compound & symmetry & system & method & result & lab value \\
\hline
Hg4SSe3 & Cm & - & SG4 & mean atomic volume 28.1 Å3/atom & - \\
cubic Ta-Nb compound TaNb2 & Fd-3m, cubic & - & LDA & near-Fermi-level density of states (DOS, window half-width ≈ 0.4 eV) 0.874 states/eV per atom & - \\
Sn2AlTaO6 & R-3 & - & HSE06 & electron effective mass m* 0.30 m₀ & - \\
orthorhombic strontium palladium arsenide (Sr3PdAs4) & Immm, orthorhombic & under biaxial strain of -1.2% in the (001) plane & HSE12s & E_strain 2.469 meV/atom; average in-plane stress (tensile positive) -1.224 GPa & - \\
orthorhombic RuB2 (ruthenium diboride) & Pmmn, orthorhombic & - & HISS & mean atomic volume 8.7 Å3/atom & volume = 8.97 Å³/atom (diffraction) \\
trigonal Ta-V-Pd compound TaV2Pd9 & P-3m1, trigonal & - & PBEsol & near-Fermi-level density of states (DOS, window half-width ≈ 0.4 eV) 0.763 states/eV per atom; spin polarisation in the vicinity of the Fermi level 82.85 %; Voigt–Reuss–Hill shear modulus 100.1 GPa; Young's modulus (Voigt–Reuss–Hill average) 259.9 GPa; maximum zone-centre phonon frequency ω_max of the modelled cell 233.9 cm^-1; largest single-site spin moment (m_max) 1.753 μB & - \\
trigonal GaK2O2F & P-3m1, trigonal & - & PET-OMat-S (machine-learned potential) & min. optical phonon freq. at Γ (imag. as negative) 84.82 cm^-1 & - \\
cubic CaGa2O4 (monocalcium gallate) & Fd-3m, cubic & - & BEEF-vdW & bulk modulus B 139 GPa & - \\
hcp In & P63/mmc & - & HSE12s+SOC & mean atomic volume 26.8 Å3/atom & In (I4/mmm): volume = 25.49 Å³/atom (diffraction) \\
trigonal Ga7InSe6S2 & P3m1, trigonal & pressure: 2 GPa & PET-OMAD-S+D3(BJ) (machine-learned potential) & mean atomic volume 21.7 Å3/atom & - \\
C & Fd-3m & -1.2% biaxial strain in the (110) plane & MS0 & mean atomic volume 5.5 Å3/atom & unstrained C (Fd-3m): volume = 5.67 Å³/atom (293 K, diffraction) \\
marcasite-type ruthenium diarsenide & - & under uniaxial strain of +2% in the [001] direction & LDA & E_strain 4.521 meV/atom; σ_uniaxial (tensile > 0) 4.603 GPa & - \\